| Compound | Space group | Case | Functional | Remark | Result | experimental value |
|---|---|---|---|---|---|---|
| SnGeSi2O8 | Cmmm, no. 65 | +1.6% biaxial strain parallel to (001), zero out-of-plane strain | RPBE+D3 | - | calculated VBM–CBM gap 1.91 eV | - |
| In2GaAlO6 | Cm, no. 8 | - | LDA | - | calculated min. direct gap 1.511 eV | - |
| CsCl-type RhMg | Pm-3m, no. 221 | - | PBE | - | crystal density 6.953 g/cm³; nearest-neighbor distance averaged over all atoms 2.702 Å; lattice parameter a 3.120 Å; mean distance between the magnesium site and the 8 closest atoms 2.702 Å | a = 3.099 Å (CsCl type, 298 K) |
| MgCu3O4 | P3m1 | - | PET-OMat-S (machine-learned potential) | - | B_0 131 GPa | - |
| rock-salt lithium chloride | - | (110) plane strained biaxially by +4.5% | r2SCAN | - | volume per atom 17.9 A^3/atom | unstrained LiCl (Fm-3m): volume = 17.00 Å³/atom (diffraction) |
| NbMoS3Se | - | sheet, -0.5% biaxial strain in its plane | LDA | doubtful | electron work function 6.20 eV | - |
| ordered Zr0.5Ti0.5Sn | Pmn21, no. 31 | (010) plane strained biaxially by -2.25% | LDA | - | volume per atom 20.4 A^3/atom | - |
| Y2PtZn | P4/mmm | -0.5% biaxial strain in the (001) plane | SevenNet-l3i5 (machine-learned potential) | without LO-TO splitting | highest Γ-point phonon frequency 175 1/cm | - |
| CrMnTe2 | P4/mmm, no. 123 | - | r2SCAN | - | volume per atom 24.4 A^3/atom | - |
| ordered Zr0.5Ti0.5O2 | P-4m2, no. 115 | - | PBE | - | lattice parameter a 3.516 Å; c-axis lattice parameter 5.273 Å; crystal density 5.173 g/cm³; nearest-neighbor distance averaged over all atoms 1.992 Å; smallest first-neighbour distance of oxygen 1.963 Å; largest O–ligand distance in the first coordination shell 2.021 Å | Zr0.5Ti0.5O2 (orthorhombic, Pbcn): density = 5.15 g/cm³ (theoretical density from unit cell) |
| RuW2NbO8 | Cmmm, no. 65 | - | PET-MAD-S 1.6 (machine-learned potential) | - | volume per atom 11.1 A^3/atom | - |
| vacancy-ordered double perovskite cesium tin(IV) chloride | - | - | PBEsol | - | lattice parameter a 10.34 Å; crystal density 3.586 g/cm³; nearest-neighbor distance averaged over all atoms 2.719 Å; smallest first-neighbour distance of tin 2.451 Å; largest Sn–ligand distance in the first coordination shell 2.451 Å | a = 10.37 Å (K2PtCl6 type (J1_1)) |
| In5AlAs6 | P3m1, no. 156 | - | PBE | - | formation energy -0.27 eV atom⁻¹ | - |
| TaMo3 | Cmmm, no. 65 | - | PBEsol | - | volume per atom 15.9 A^3/atom | - |
| RuNiAl2 | P4/mmm, no. 123 | (110) plane strained biaxially by +1% | PBEsol | - | calculated VBM–CBM gap 0.00 eV | - |
| ZrTi3Si2Ge2 | Pmm2, no. 25 | at a pressure of 4 GPa | r2SCAN | - | calculated VBM–CBM gap 0.00 eV | - |
| Cd3Sc2O6 | R3m, no. 160 | - | PBE | - | calculated VBM–CBM gap 1.03 eV | - |
| Au3In | P-6m2 | - | PBEsol | doubtful | avg. Fermi velocity v_F 10.23 10⁵ m/s | - |
| SnSeTe | P-3m1, no. 164 | constrained to the WSeTe lattice | PBE+D3(BJ) | - | D(E) averaged from about 0.2 eV below to about 0.2 eV above E_F 0.558 states/eV per atom | - |
| MoOs2Al | Fm-3m | - | MACE-MPA-0 (machine-learned potential) | - | lowest zone-center optical phonon frequency (negative if imaginary) 59.03 1/cm | - |
| AuInH4 | Cmmm | - | MACE-MPA-0 (machine-learned potential) | doubtful: it includes the strain energy of another functional's geometry | formation energy 0.26 eV atom⁻¹ | - |
| Ir2Au2Ga3Sn3 | Pm | - | PBE | doubtful: it includes the strain energy of another functional's geometry | formation energy -0.09 eV atom⁻¹ | - |
| SiGe | P-3m1 | on the lattice of SiSn | PBE | - | elastic stiffness coefficient c44 32.70 GPa; Poisson's ratio ν_H in the Hill approximation -0.091; polycrystalline longitudinal sound velocity 4.714 km s⁻¹; isotropic aggregate V_S 3.469 km s⁻¹; elastic Debye temperature θ_D 368.5 K | - |
| ordered Mg0.5Zn0.5O | Cm, no. 8 | - | LDA | - | calculated min. direct gap 1.840 eV | Mg0.5Zn0.5O (alloy, P63mc): band gap = 4.5 eV (film) |
| Zn6S3Se2Te | P4/mmm | - | PBEsol | doubtful: it includes the strain energy of another functional's geometry | formation energy -0.37 eV atom⁻¹ | - |
| ordered W0.5Mo0.5S2 | - | sheet | vdW-DF-cx | - | electron affinity 4.27 eV | - |
| Sn2Pb5Si | R3m, no. 160 | - | PW91 | - | formation energy 0.26 eV atom⁻¹ | - |
| GeBiSbTe4 | - | sheet, uniaxial strain of +4% in the sheet plane, transverse to the shortest primitive vector, no Poisson relaxation | PBE | - | electron affinity 4.52 eV | - |
| AlB3N4 | Imm2, no. 44 | at a pressure of 1.5 GPa | PET-MAD-S 1.6+D3(BJ) (machine-learned potential) | - | volume per atom 9.5 A^3/atom | - |
| Ti2VCN2 | C2/m | -1.5% biaxial strain in the (100) plane | CHGNet 0.3.0 (machine-learned potential) | - | total energy per atom referenced to zero strain 3.562 meV/atom; average of the two in-plane principal stresses (tension taken as positive) -4.058 GPa | - |
| Zr3S | P6322, no. 182 | - | PBE | - | crystal density 5.833 g/cm³; nearest-neighbor distance averaged over all atoms 2.474 Å; lattice parameter a 5.911 Å; c-axis lattice parameter 5.754 Å; mean distance between the sulfur site and the 6 closest atoms 2.474 Å | - |
| LaFe4P12 | Im-3 | -2.4% uniaxial strain along [111] | PBE | - | lattice parameter a 7.811 Å; crystal density 5.118 g/cm³; nearest-neighbor distance averaged over all atoms 2.283 Å; smallest first-neighbour distance of phosphorus 2.231 Å; largest P–ligand distance in the first coordination shell 2.373 Å; mean transverse normal strain 0.511 % | unstrained LaFe4P12 (Im-3): a = 7.832 Å (powder), density = 5.08 g/cm³ (X-ray density, X-ray diffraction) |